{"compound": "magnesium aluminum titanium nitride MgAl2TiN4", "space_group": "P-3m1", "method": "r2SCAN meta-GGA", "volume [Å³/atom]": 10.2}
{"compound": "cesium cobalt oxide Cs2Co2O5", "space_group": "P63", "method": "r2SCAN meta-GGA", "volume [Å³/atom]": 22.9}
{"compound": "lithium iron titanium iodide LiFeTiI6", "space_group": "C2", "method": "r2SCAN+U+rVV10", "volume [Å³/atom]": 33.0}
{"compound": "rubidium lutetium hafnium oxide RbLuHfO4", "space_group": "P21/m", "method": "HSE06 hybrid DFT", "volume [Å³/atom]": 18.1}
{"compound": "MnGeO4", "space_group": "I41md", "method": "r2SCAN meta-GGA", "volume [Å³/atom]": 9.3}
{"compound": "yttrium manganese arsenide YMn2As2", "space_group": "I4/mmm", "method": "r2SCAN meta-GGA", "volume [Å³/atom]": 19.0}
{"compound": "barium lanthanum zinc oxide BaLa2ZnO5", "space_group": "I4/mcm", "method": "DFT (PBE)", "volume [Å³/atom]": 15.7, "experimental value": "volume = 15.37 Å³/atom (diffraction)"}
{"compound": "thorium iron germanide Th6FeGe3", "space_group": "Immm", "method": "r2SCAN meta-GGA", "volume [Å³/atom]": 26.4}
{"compound": "FeLiBO3", "space_group": "P63/m", "method": "r2SCAN+U", "volume [Å³/atom]": 9.8, "experimental value": "FeLiBO3 (P21/c): volume = 9.70 Å³/atom (293 K, diffraction)"}
{"compound": "vanadium rhodium phosphide VRhP", "space_group": "Pnma", "method": "DFT (PBE)", "volume [Å³/atom]": 13.2}
{"compound": "uranium germanide UGe2", "space_group": "Cmmm", "method": "r2SCAN meta-GGA", "volume [Å³/atom]": 21.2}
{"compound": "Zr-Co-Au compound ZrCo4Au", "space_group": "F-43m", "method": "r2SCAN meta-GGA", "volume [Å³/atom]": 13.4}
{"compound": "NaClO4", "space_group": "F-43m", "method": "DFT (PBE)", "volume [Å³/atom]": 17.2, "experimental value": "volume = 15.88 Å³/atom (diffraction)"}
{"compound": "ZnSrAsF", "space_group": "P4/nmm", "method": "r2SCAN meta-GGA", "volume [Å³/atom]": 19.1}
{"compound": "lithium europium phosphide Li4EuP2", "space_group": "R-3m", "method": "r2SCAN meta-GGA", "volume [Å³/atom]": 17.2}
{"compound": "CaCdO2", "space_group": "Pmmn", "method": "HSE06 hybrid DFT", "volume [Å³/atom]": 13.3}
{"compound": "Y4B3C4", "space_group": "P-1", "system": "no spin", "method": "r2SCAN meta-GGA", "volume [Å³/atom]": 13.9}
{"compound": "Cu9Cs10Br6Cl14", "space_group": "P-1", "method": "r2SCAN meta-GGA", "volume [Å³/atom]": 35.9}
{"compound": "cesium tantalum bromide CsTaBr6", "space_group": "R-3", "method": "DFT (PBE)", "volume [Å³/atom]": 39.3}
{"compound": "Hf2SCl2", "space_group": "R-3m", "method": "r2SCAN+rVV10", "volume [Å³/atom]": 19.4}
{"compound": "Y-Co-Ni compound Y2Co3Ni", "space_group": "C2/c", "method": "r2SCAN meta-GGA", "volume [Å³/atom]": 15.4}
{"compound": "niobium bromide NbBr4", "space_group": "C2/m", "method": "r2SCAN+rVV10", "volume [Å³/atom]": 28.7, "experimental value": "volume = 28.93 Å³/atom (298 K, diffraction)"}
{"compound": "KSbB2O6", "space_group": "Cc", "method": "r2SCAN meta-GGA", "volume [Å³/atom]": 12.3, "experimental value": "volume = 12.15 Å³/atom (293 K, diffraction)"}
{"compound": "strontium silver oxide SrAg6O8", "space_group": "Pm-3", "method": "r2SCAN meta-GGA", "volume [Å³/atom]": 13.8}
{"compound": "NaOH", "space_group": "R-3", "method": "DFT (PBE)", "volume [Å³/atom]": 15.7, "experimental value": "NaOH (P21/m): volume = 10.98 Å³/atom (diffraction)"}
{"compound": "beta-HfNI", "method": "r2SCAN+D4", "volume [Å³/atom]": 20.9}
{"compound": "Gd-Pd-Pt compound GdPdPt3", "space_group": "C2", "method": "r2SCAN meta-GGA", "volume [Å³/atom]": 18.0}
{"compound": "calcium tantalum oxide CaTa2O6", "space_group": "Pmmn", "method": "r2SCAN meta-GGA", "volume [Å³/atom]": 11.6, "experimental value": "CaTa2O6 (Pnma): volume = 12.41 Å³/atom (diffraction)"}
{"compound": "ilmenite NaSbO3", "space_group": "R-3", "method": "optB86b-vdW", "volume [Å³/atom]": 13.2, "experimental value": "volume = 12.92 Å³/atom (diffraction)"}
{"compound": "lithium calcium phosphide LiCaP", "space_group": "Pnma", "method": "r2SCANh", "volume [Å³/atom]": 19.0}
{"compound": "barium chromium osmium oxide Ba2CrOsO6", "space_group": "P-6m2", "method": "r2SCAN meta-GGA", "volume [Å³/atom]": 13.4}
{"compound": "lanthanum manganese nitride La2Mn3N4", "space_group": "P-1", "method": "r2SCAN meta-GGA", "volume [Å³/atom]": 14.8}